crystal  symmetry  system  theory  remark  cell volume per atom [Å3/atom]  observed
Fe₆GaSn  P6̄m2, hexagonal  non-spin-polarized  PBEsol  -  11.6  -
CdZnSi₂O₆  R3, rhombohedral  -  SevenNet-l3i5 (machine-learned potential)  -  10.6  -
NiFe  Pm3̄m, cubic  -  vdW-DF-cx  -  11.1  NiFe (P4/mmm): volume = 11.49 Å³/atom (diffraction)
TlNaH₂O₂  Pm, monoclinic  -  MACE-MPA-0 (machine-learned potential)  doubtful: it relaxed to a cell whose proportions differ from the given one's by over 8%  17.3  -